DFT results

Crystal, Space group, Case, measured, Method, Remark, Result
chalcopyrite copper gallium telluride, -, -, bulk modulus 51.5 GPa (from speeds of sound), vdW-DF3-opt2, -, bulk modulus B 51 GPa
Rh2Si, Pnma, -, -, "PET-MAD (a learned potential that was trained on r2SCAN), at its own relaxed structure and not DFT's", -, volume 13.2 A^3/atom
B2 YMg, Pm-3m, -, "shear modulus 26.8 GPa (Voigt average from measured stiffnesses), C11 53.3 GPa, C12 36.4 GPa", vdW-DF3-opt2, -, isotropic shear modulus 21.1 GPa; polycrystalline Young's modulus E 54.1 GPa; Poisson's ratio (polycrystalline average) 0.284; C11 52.5 GPa; C12 36.3 GPa; C13 36.3 GPa
L12 HfRh3, -, -, a = 3.912 Å (Cu3Au type), revPBE, -, lattice parameter a 3.965 angstrom
Tl2TeI6, P21/c, -, -, r2SCAN+D3, -, E_f -0.43 eV per atom
Cs2AgF4, Cmce, at the r2SCAN geometry, -, PBEsol with its own U and V, -, Ag spin moment 0.54 μB
α-Ce3Al, -, -, -, LAK, -, Ce spin moment 1.19 μB
wittichenite (BiCu3S3), -, -, "BiCu3S3 (P212121): highest zone-centre phonon 331 cm⁻¹ (film, Raman)", vdW-DF-cx, it relaxed far from the starting structure; without LO-TO splitting, highest optical phonon frequency at Γ 353 cm-1